{"compound": "Bi2LuO4Br", "space_group": "P4/mmm", "method": "r2SCAN+rVV10", "formation energy [eV/atom]": -2.21}
{"compound": "Cs2SeI6", "space_group": "Fm-3m", "method": "r2SCAN+rVV10", "formation energy [eV/atom]": -0.85}
{"compound": "La3Ir4Ge13", "space_group": "Pm-3n", "method": "r2SCAN", "formation energy [eV/atom]": -0.52}
{"compound": "PdSrSi3", "space_group": "I4mm", "method": "r2SCAN", "formation energy [eV/atom]": -0.53}
{"compound": "LiHSe (lithium hydroselenide)", "space_group": "R3m", "method": "PBE", "formation energy [eV/atom]": -0.59}
{"compound": "AuKS2", "space_group": "C2/m", "method": "r2SCAN+rVV10", "formation energy [eV/atom]": -0.63}
{"compound": "Ni5Sr2Ge3", "space_group": "R-3m", "method": "LDA", "formation energy [eV/atom]": -0.49}
{"compound": "CaNiCd2", "space_group": "Cmcm", "method": "r2SCAN", "formation energy [eV/atom]": -0.22}
{"compound": "Mo2SrN2", "space_group": "P-3m1", "method": "PBEsol", "formation energy [eV/atom]": -0.55}
{"compound": "KAlC2N4", "space_group": "I4/mcm", "method": "r2SCAN", "formation energy [eV/atom]": -0.53}
{"compound": "Mg2NBr", "space_group": "Pmc2_1", "system": "no spin", "method": "r2SCAN", "formation energy [eV/atom]": -1.08}
{"compound": "Al4Cu2ScLi", "space_group": "I4/mmm", "method": "r2SCAN", "formation energy [eV/atom]": -0.29}
{"compound": "InBN", "space_group": "Pca2_1", "method": "r2SCAN+rVV10", "formation energy [eV/atom]": -0.82}
{"compound": "Pb6MoO12B2", "space_group": "Cmcm", "method": "r2SCAN+rVV10", "formation energy [eV/atom]": -1.84}
{"compound": "Ta3Ba4LiO12", "space_group": "R3m", "method": "r2SCAN", "formation energy [eV/atom]": -3.21}
{"compound": "AuCs2F", "space_group": "Pmmm", "method": "r2SCAN", "formation energy [eV/atom]": -1.59}
{"compound": "AuBrCl2", "space_group": "C2/m", "method": "rev-vdW-DF2", "formation energy [eV/atom]": -0.30}
{"compound": "Na3PSe2S2", "space_group": "Fmm2", "method": "r2SCAN+rVV10", "formation energy [eV/atom]": -0.98}
{"compound": "AgCrSe2 (silver chromium diselenide)", "space_group": "R-3m", "method": "r2SCAN", "formation energy [eV/atom]": -0.55}
{"compound": "Cs3PO4 (cesium orthophosphate)", "space_group": "R3", "method": "r2SCAN", "formation energy [eV/atom]": -2.22, "measured": "Cs3PO4 (Pnma): formation enthalpy -1909 kJ/mol, or -2.473 eV/atom (298 K)"}
{"compound": "Bi2CdS4", "space_group": "C2/m", "method": "r2SCAN+D4", "formation energy [eV/atom]": -0.55}
{"compound": "CaI2", "space_group": "Pbca", "method": "r2SCAN", "formation energy [eV/atom]": -1.82, "measured": "CaI2 (P-3m1): formation enthalpy -533.5 kJ/mol (single crystal, 298 K)"}
{"compound": "MgF2 (magnesium difluoride)", "space_group": "C2/m", "method": "r2SCAN+rVV10", "formation energy [eV/atom]": -3.83, "measured": "MgF2 (P42/mnm): formation enthalpy -1124 kJ/mol (quoted CODATA key value)"}
{"compound": "TlLi3Se", "space_group": "I4/mmm", "method": "PBE", "formation energy [eV/atom]": -0.77}
{"compound": "antiperovskite Li3OBr", "space_group": "Pm-3m", "method": "r2SCAN", "formation energy [eV/atom]": -1.85}
{"compound": "RbNb(PO4)2", "space_group": "R-3", "method": "r2SCAN", "formation energy [eV/atom]": -2.60}
{"compound": "SnBr2", "space_group": "Pnma", "method": "optB86b-vdW", "formation energy [eV/atom]": -0.80, "measured": "formation enthalpy -260.2 kJ/mol (298 K)"}
{"compound": "NaHCl2", "space_group": "Pnnm", "method": "r2SCAN", "formation energy [eV/atom]": -1.34}
{"compound": "AuLaSb2", "space_group": "P4/nmm", "method": "r2SCAN", "formation energy [eV/atom]": -0.86}
{"compound": "Ca3GeO", "space_group": "P-62c", "method": "r2SCAN", "formation energy [eV/atom]": -1.72}
{"compound": "Mn2MgN2", "space_group": "C2/m", "method": "r2SCAN", "formation energy [eV/atom]": -0.70}
{"compound": "ThSe (thorium monoselenide)", "space_group": "P-6m2", "method": "r2SCAN", "formation energy [eV/atom]": -1.64}